According to TASK, rhombohedral KLi2P (space group #166) has a directionally averaged hole effective mass (harmonic mean) of 0.592 mₑ.
At the r²SCAN level, Li2SnGeSe3S (space group Cm) (-0.8% biaxial strain in the (100) plane) (remark: without LO-TO splitting) shows a top zone-centre optical mode of 361 cm-1.
According to GGA-PBEsol, cubic LiAgS (space group #216) (remark: without LO-TO splitting) has a top zone-centre optical mode of 275 cm-1.
According to GGA-PBEsol, monoclinic Ba2BiNbO6 (space group #12) has an electron band mass of 0.48 mₑ.
At the OFR2 level, orthorhombic SrPdGe3 (space group #42) shows a near-Fermi-level density of states (DOS, window half-width ≈ 0.4 eV) of 0.331 states/eV per atom.
According to TASK, monoclinic NaY2AgSe4 (space group #10) has a directionally averaged hole effective mass (harmonic mean) of 0.605 mₑ.
At the HSE level, orthorhombic Hf2PdSi2 (space group #71) (at 1.5 gigapascals) (remark: without LO-TO splitting) shows a top zone-centre optical mode of 465 cm-1.
According to GGA-PBEsol, orthorhombic BaTiO3 (+1.5% shear deformation between [010] and [001]) has a lowest optical phonon frequency at Γ (imaginary shown as negative) of -72.17 cm-1, an average electronic part of the relative permittivity of 6.061 and a mean long-wavelength refractive index of 2.462. In the lab, unstrained BaTiO3 (orthorhombic, Amm2) shows a refractive index of 2.395 (at 589 nm, least principal value). In the lab, unstrained BaTiO3 (tetragonal perovskite, P4mm) shows an electronic permittivity of 5.3 (single crystal, ellipsometry).
According to SevenNet-l3i5 (machine-learned potential), tetragonal MnNi2SnN (space group #123) has an average volume per atom of 12.1 Å^3/atom.
According to r2SCAN+rVV10, orthorhombic Pb2SO (space group #26) has a formation energy per atom of -0.82 eV atom⁻¹.
At the HSE12s+SOC level, rhombohedral GaAl7N4As4 (space group #160) (using the GaAl7N4P4 cell parameters) shows a theoretical energy band gap of 0.00 eV.
At the GGA-PBEsol level, Li2TlRhO4 (space group P2/m) shows a bulk modulus K of 94 GPa.